DFT results

Crystal; Symmetry; System; Method; Remark; Result; measured
AlPtTi; P63/mmc; -1.2% [11-20] uniaxial strain; PET-MAD-S 1.6 (machine-learned potential); -; "elastic strain energy 1.226 meV/atom; uniaxial stress (tension positive) -2.217 GPa"; -
PbTi2Zr2Sb; I4mm; -; DFT-HSE06; without LO-TO splitting; ω_max(Γ) 298 cm-1; -
barium gallate (BaGa2O4); P21; -; DFT-r2SCAN; -; atomic volume 15.8 Å^3/atom; -
Hg2Li2PSb; R3m; -1.5% [1-100] uniaxial strain; DFT-r2SCAN; -; atomic volume 21.9 Å^3/atom; -
CdBeSi2P4; I-4; -; DFT-r2SCAN; -; "density 3.311 g/cm³; mean NN distance 2.270 Å; unit cell dimension a 5.375 Å; lattice constant c 10.47 Å; average Cd-site bond length (4 nearest neighbors) 2.499 Å"; -
SrBrCl; P4/nmm; 1 + 1 superlattice; vdW-DF2; -; atomic volume 32.8 Å^3/atom; -
cinnabar cadmium telluride; P3121; ε_biax = -1.2% in the (10-10) plane; DFT-PBEsol; without LO-TO splitting; ω_max(Γ) 174 cm-1; unstrained CdTe (F-43m): highest zone-centre phonon = 141 cm⁻¹ (Raman scattering)
ordered SnSb1.5As1.5; Fmm2; -; DFT-PBEsol; -; atomic volume 25.5 Å^3/atom; -
Au2Cr; Fmmm; -; DFT (LDA); -; E_form 0.18 eV atom⁻¹; -
aluminum tetraoxycarbide (Al4CO4); Cmc21; -; r2SCAN+D3(BJ)-ATM; -; atomic volume 12.3 Å^3/atom; volume = 12.46 Å³/atom (diffraction)
PtMoNbTi; F-43m; -; SevenNet-l3i5 (machine-learned potential); without LO-TO splitting; ω_max(Γ) 213 cm-1; -
PtIrMo; I4mm; -; DFT-HSE06; -; "N(E) within ~0.2 eV of EF 0.546 states/eV per atom; Fermi-surface average of vF 6.532 10⁵ m/s"; -